DFT results

ordered CdS0.5Se0.5 (P3m1), under uniaxial strain of +0.5% in the [0001] direction; LDA (remark: without LO-TO splitting); top optical phonon 273 cm⁻¹
Au6InSn (P4/mmm); MACE-MPA-0 (machine-learned potential) (remark: without LO-TO splitting); top optical phonon 115 cm⁻¹
NbSi4Ti3 (Pmmm); PET-OMAD-S (machine-learned potential) (remark: without LO-TO splitting); top optical phonon 389 cm⁻¹
HgZnSeTe (R3m); SevenNet-l3i5 (machine-learned potential) (remark: without LO-TO splitting); top optical phonon 161 cm⁻¹
AsIn6P5 (C222), -1.6% equibiaxial strain in (001); GGA-PBE (remark: without LO-TO splitting); top optical phonon 321 cm⁻¹
IMgS2Sc (I-4m2); PET-MAD-S 1.6 (machine-learned potential) (remark: without LO-TO splitting); top optical phonon 360 cm⁻¹
Co3Ni2Si10 (C2/m); MACE-MPA-0 (machine-learned potential) (remark: without LO-TO splitting); top optical phonon 360 cm⁻¹
Li2PbNSb (P4/mmm); GGA-PBE (remark: without LO-TO splitting); top optical phonon 347 cm⁻¹
diamond cubic Si (Fd-3m); GFN1-xTB (tight binding) (remark: without LO-TO splitting); top optical phonon 440 cm⁻¹ [measured: highest zone-centre phonon 520 cm⁻¹ (diamond cubic, single crystal, micro-Raman)]
B3 BeSe; LDA (remark: without LO-TO splitting); top optical phonon 524 cm⁻¹ [measured: BeSe (F-43m): highest zone-centre phonon 501 cm⁻¹ (film, Raman scattering)]
CdO3S (P21/m), in the unit cell of PbSO3; GGA-PBEsol (remark: without LO-TO splitting); top optical phonon 912 cm⁻¹
InTe (P63/mmc), on the lattice of InSe; MACE-MPA-0+D3(BJ) (machine-learned potential) (remark: without LO-TO splitting); top optical phonon 235 cm⁻¹
ordered Ge0.625Si0.375 (P3m1); GGA-PBE (remark: without LO-TO splitting); top optical phonon 459 cm⁻¹
Ge3Hf3N8 (R-3m); MACE-MPA-0 (machine-learned potential) (remark: without LO-TO splitting); top optical phonon 731 cm⁻¹
BaPd2P2 (P4/mmm); r²SCAN (remark: without LO-TO splitting); top optical phonon 347 cm⁻¹
Cu2CN2 (I4/mmm); GGA-PBEsol (remark: without LO-TO splitting); top optical phonon 1973 cm⁻¹